Simulation summary

Formula, Space group, System, Theory, V/N [Å³ per atom], experiment
ordered Cd0.625Hg0.375Te, Pm, "Pm ordering, 50% unlike pairs", PET-OMat-S (machine-learned potential), 36.6, -
LuGa2AlO6, Cm, -, SevenNet-l3i5 (machine-learned potential), 11.8, -
ordered Sn0.5Ge0.25Si0.25, Cm, -, DFT-PBEsol, 21.9, -
cesium lithium molybdenum selenide (CsLiMoSe4), F-43m, -, LDA+U, 43.3, -
Sr2TiNbO6, P4/mmm, +1.6% uniaxial strain along [001], MACE-MPA-0 (machine-learned potential), 13.1, -
zirconium tungsten silicide (Zr4WSi5), R-3m, under 6 GPa pressure, MACE-MPA-0 (machine-learned potential), 17.8, -
cubic perovskite PbSnO3, -, -, PET-MAD-S 1.6 (machine-learned potential), 13.6, PbSnO3 (Fd-3m): volume = 15.39 Å³/atom (diffraction)
Nb2CN, Pmm2, (100) plane strained biaxially by +2%, BLYP, 12.1, -
bismuth sulfide (Bi2S3), Pnma, -1% [010] uniaxial strain, PET-MAD-S 1.6+D3(BJ) (machine-learned potential), 24.9, unstrained Bi2S3 (Pnma): volume = 25.35 Å³/atom (diffraction)
CdZn5S5Se, P3m1, -, PBE+D3, 20.8, -
calcium aluminum hafnium oxide (CaAl2HfO6), R32, under 5 GPa pressure, DFT-r2SCAN, 9.5, -
intermetallic Ti2CoCu, P4/mmm, (100) plane strained biaxially by +1%, PET-OMat-S (machine-learned potential), 13.9, -